Simulation summary

We ran PET-OMat-S (machine-learned potential) on Pb2Al (space group I4/mmm) (remark: without LO-TO splitting) and found that its highest zone-center phonon frequency is 167 cm-1. When cubic HfO₃Pb (at 3 GPa) is calculated with GGA-PBEsol (remark: without LO-TO splitting), the highest zone-center phonon frequency is 603 cm-1. When SnSi5C6 (space group Cm) is calculated with PET-OMAD-S+D3(BJ) (machine-learned potential) (remark: without LO-TO splitting), the highest zone-center phonon frequency is 895 cm-1. When cadmium tin oxide (CdSnO₃) (space group Cm, No. 8) is calculated with SevenNet-l3i5 (machine-learned potential) (remark: without LO-TO splitting), the highest zone-center phonon frequency is 614 cm-1. We ran GGA-PBE on AsGa₃PSb (space group P3m1, No. 156) (remark: without LO-TO splitting) and found that its highest zone-center phonon frequency is 333 cm-1. When zinc-blende ZnS (space group F-43m) is calculated with PET-OMat-S (machine-learned potential) (remark: without LO-TO splitting), the highest zone-center phonon frequency is 260 cm-1. As measured, it has a highest zone-centre phonon of 276.9 cm⁻¹ (inelastic neutron scattering at room temperature). We ran GGA-PBEsol on CsRbAgInCl6 (space group F-43m) (remark: without LO-TO splitting) and found that its highest zone-center phonon frequency is 292 cm-1. We ran SevenNet-0 (machine-learned potential) on lanthanum yttrium aluminum oxide (La₂YAl₃O₉) (space group Cmmm, No. 65) (remark: without LO-TO splitting) and found that its highest zone-center phonon frequency is 760 cm-1. When Al₂PSb (space group R3m, No. 160) (+1% biaxial strain in the (0001) plane) is calculated with GGA-PBE (remark: without LO-TO splitting), the highest zone-center phonon frequency is 406 cm-1. We ran PET-OMat-S (machine-learned potential) on S₂Sb₂Te (space group I4/mmm, No. 139) (remark: without LO-TO splitting) and found that its highest zone-center phonon frequency is 267 cm-1. We ran GGA-PBEsol on tetragonal HfO₂ (remark: without LO-TO splitting) and found that its highest zone-center phonon frequency is 674 cm-1. When HfO2 (P21/c) is measured, the highest zone-centre phonon is 773 cm⁻¹ (Raman scattering). We ran MACE-MPA-0 (machine-learned potential) on zirconium vanadium nitride (ZrVN₂) (space group P4/mmm, No. 123) (remark: without LO-TO splitting) and found that its highest zone-center phonon frequency is 481 cm-1. When Te2SeO9 (space group P-3m1) is calculated with PET-OMat-S (machine-learned potential) (remark: without LO-TO splitting), the highest zone-center phonon frequency is 865 cm-1. When Ga₃InSe₃Te (space group P3m1, No. 156) (at 1.5 GPa) is calculated with PBE+D3(BJ) (remark: without LO-TO splitting), the highest zone-center phonon frequency is 297 cm-1. When bismuth bromide (BiBr) (space group C2/m, No. 12) (on the lattice of BiI) is calculated with r2SCAN+D3(BJ) (remark: without LO-TO splitting), the highest zone-center phonon frequency is 142 cm-1. We ran MACE-MPA-0+D3(BJ) (machine-learned potential) on lanthanum scandium tantalum oxide (LaScTa₂O₈) (space group C2, No. 5) (remark: without LO-TO splitting) and found that its highest zone-center phonon frequency is 782 cm-1. When CuFe5Pt2 (space group Cmmm) is calculated with MACE-MPA-0 (machine-learned potential) (remark: without LO-TO splitting), the highest zone-center phonon frequency is 229 cm-1. When SSeSn₂ (space group R3̄m, No. 166) is calculated with GGA-PBE (remark: without LO-TO splitting), the highest zone-center phonon frequency is 175 cm-1. We ran PBEsol+D3(BJ) on a freestanding sheet of bismuth telluride (Bi₂Te₃) (remark: without LO-TO splitting) and found that its highest zone-center phonon frequency is 155 cm-1. When Al₃AsPSb (space group Cm, No. 8) (+3% biaxial strain in the (001) plane) is calculated with GGA-PBEsol (remark: without LO-TO splitting), the highest zone-center phonon frequency is 394 cm-1. We ran optB88-vdW on zirconium titanium nitride (ZrTiN₂) (space group P4/mmm, No. 123) (remark: without LO-TO splitting) and found that its highest zone-center phonon frequency is 560 cm-1. We ran MACE-MPA-0 (machine-learned potential) on In4Ga2P3As3 (space group Cm) (remark: without LO-TO splitting) and found that its highest zone-center phonon frequency is 334 cm-1. When intermetallic Mn₂Ag₄GaPb (space group R3̄m, No. 166) is calculated with PET-OMat-S (machine-learned potential) (remark: without LO-TO splitting), the highest zone-center phonon frequency is 161 cm-1. We ran GGA-PBEsol on CNTi₂ (space group P4/mmm, No. 123) (at 2 GPa) (remark: without LO-TO splitting) and found that its highest zone-center phonon frequency is 615 cm-1. When Ga2TeS (space group P-6m2) (-1.5% biaxial strain in the (0001) plane) is calculated with PBE+D3(BJ) (remark: without LO-TO splitting), the highest zone-center phonon frequency is 319 cm-1. When tantalum niobium phosphide (TaNb₅P₆) (space group Cm, No. 8) is calculated with PET-MAD-S 1.6 (machine-learned potential) (remark: without LO-TO splitting), the highest zone-center phonon frequency is 384 cm-1. We ran GGA-PBE on CaAgAs (space group P-62m) (-0.8% biaxial strain in the (0001) plane) (remark: without LO-TO splitting) and found that its highest zone-center phonon frequency is 230 cm-1. When L12 Fe₃Ga (space group Pm3̄m, No. 221) (-2.4% uniaxial strain along [001], other dimensions held) is calculated with GGA-PBE (remark: without LO-TO splitting), the highest zone-center phonon frequency is 304 cm-1. When ClI₃K₄ (space group Pm3̄m, No. 221) is calculated with PET-MAD-S 1.6+D3(BJ) (machine-learned potential) (remark: without LO-TO splitting), the highest zone-center phonon frequency is 138 cm-1. We ran SevenNet-l3i5 (machine-learned potential) on Zn2Ge2C3 (space group R3m) (remark: without LO-TO splitting) and found that its highest zone-center phonon frequency is 615 cm-1. When lead cadmium fluoride (PbCdF₄) (space group P4/mmm, No. 123) is calculated with PET-MAD-S 1.6 (machine-learned potential) (remark: without LO-TO splitting), the highest zone-center phonon frequency is 362 cm-1. When cubic NaO₃Ta (space group Pm3̄m, No. 221) is calculated with PET-MAD-S 1.6 (machine-learned potential) (remark: without LO-TO splitting), the highest zone-center phonon frequency is 563 cm-1.